Calculated properties

* Y3PtPd2In3(10-10) surface (P-62m), 19.7 Å thick film: PBEsol electron work function 3.46 eV
* BaCu(11-20) surface (R-3m), 4.4 Å thick film: PBEsol electron work function 2.59 eV [lab value: BaCu (P63/mmc): work function = 2.5 eV]
* Sc5Zn4Al (P4/mmm), (101) surface, 9.7 Å film: PBEsol electron work function 3.65 eV
* MgTaIrZn(110) surface (F-43m), 17.7 Å thick film: r2SCAN+SOC electron work function 4.42 eV
* CaMg6Zn6(10-11) surface (P6/mmm), 8.4 Å thick film: optB88-vdW electron work function 3.24 eV
* ThCd2(11-20) surface (P6/mmm), 7.5 Å thick film: r2SCAN+D3(BJ)-ATM electron work function 3.96 eV
* La5Ir2Zn5 (C2/m), (100) surface, 5.7 Å film: MS-PBEl electron work function 2.48 eV
* Nb4Mo(101) surface (I4/m), 8.8 Å thick film: TASK electron work function 3.06 eV
* AlB2-type scandium diboride(10-11) surface, 4.3 Å thick film: HSE06 electron work function 3.48 eV [lab value: ScB2 (P6/mmm): work function = 2.9 eV (Richardson constant 4.6, thermionic emission)]
* Ba3Ni2O6(101) surface (I4/mmm), 11.4 Å thick film: r2SCAN electron work function 4.31 eV
* Y5NiAu4 (P4/mmm), (110) surface, 9.9 Å film: r2SCAN+rVV10 electron work function 3.40 eV
* Ti6C5O (C2/m), (010) surface, 13.6 Å film: HSE06 electron work function 3.91 eV
* SrCa3Cu4 (P3m1), (11-20) surface, 8.3 Å film: HSE06 electron work function 2.93 eV
* Y2Pt (Pnma), (001) surface, 4.4 Å film: r2SCAN+D3(BJ)-ATM electron work function 2.56 eV
* Zr2NiCu(001) surface (P21/m), 11.9 Å thick film: LDA electron work function 3.37 eV
* HfPd2Au6, (100) thin film, ~12 Å thick, indexed on the ordered crystal's axes: HSEsol electron work function 4.67 eV
* Pd3In (P63/mmc), (0001) surface, 20.4 Å film: rev-vdW-DF2 electron work function 5.11 eV
* CaZnSn(001) surface (Pnma), 15.9 Å thick film: HSEsol electron work function 2.46 eV
* HfCoAl2(001) surface (Cmcm), 6.6 Å thick film: PBEsol electron work function 3.94 eV
* WMoIrAg, (001) thin film, slab thickness of about 10 Å, indexed in the ordered cell, Mo atoms nearest the surface replaced with Ta: HSE06 electron work function 3.67 eV
* CaYIr2Ga (Imm2), (010) surface, 8.6 Å film: LDA electron work function 3.34 eV
* Hf3Zr2N4(110) surface (C2/m), 9.0 Å thick film: HSE06 electron work function 3.53 eV
* LiUN2(001) surface (I41/amd), 16.5 Å thick film: PBEsol electron work function 1.81 eV
* RhPt2Ge4(010) surface (C2/m), 5.0 Å thick film: r2SCAN electron work function 4.68 eV
* Cu2Sn3(0001) surface (R-3c), 5.2 Å thick film: r2SCAN electron work function 4.07 eV
* ordered Mg0.2Zn0.8Zr(101) surface (P4/mmm), 13.0 Å thick film: r2SCAN electron work function 3.90 eV
* ZrNiGe(010) surface (Pnma), 5.8 Å thick film: HSE06 electron work function 4.32 eV
* Ni2Ga2Al (P-3m1), (11-20) surface, 8.0 Å film: PBEsol electron work function 4.78 eV
* Sc3Co2Zn(101) surface (P4/mmm), 8.9 Å thick film: r2SCAN electron work function 3.51 eV
* Ca2PdAu, (110) film, about 10 Å thick, with Sc for the outermost Ca: HSE12 electron work function 3.41 eV
* BaPdIn(10-10) surface (P-62m), 20.1 Å thick film: optB88-vdW electron work function 1.34 eV
* TiMn2S6 (C2/m), sheet, 2 layers: LDA electron work function 6.06 eV